First-principles data

Mg3V2O8 [C2/m] / DFT-r2SCAN / volume: 12.0 Å³/atom
Ti3C2N [Immm, no. 71] / DFT-r2SCAN / volume: 9.9 Å³/atom
L10 PdMn / DFT-r2SCAN / volume: 14.7 Å³/atom [measured: volume = 14.84 Å³/atom (diffraction)]
Sr8Hg7BeS16 [P-1] / DFT-r2SCAN / volume: 30.6 Å³/atom
HgAuK [Pnma, no. 62] / DFT-r2SCAN / volume: 27.6 Å³/atom
AlPtSc [Pnma, no. 62] / DFT-r2SCAN / volume: 17.4 Å³/atom
La4Sb3S [P2/c] / DFT-r2SCAN / volume: 32.9 Å³/atom
Ca4ZnO5 [I4] / DFT-r2SCAN / volume: 13.0 Å³/atom
KBi5Nb4O18 [Cm] / DFT-HSE06 / volume: 14.1 Å³/atom
Al2Ca2SiO7 [P-42_1m, no. 113] / DFT-r2SCAN / volume: 12.3 Å³/atom [measured: volume = 12.57 Å³/atom (diffraction)]
Ca3GeN3 [R-3, no. 148] / r2SCANh / volume: 16.1 Å³/atom
In3Ir [P4_2/mnm, no. 136] / r2SCAN+rVV10 / volume: 22.2 Å³/atom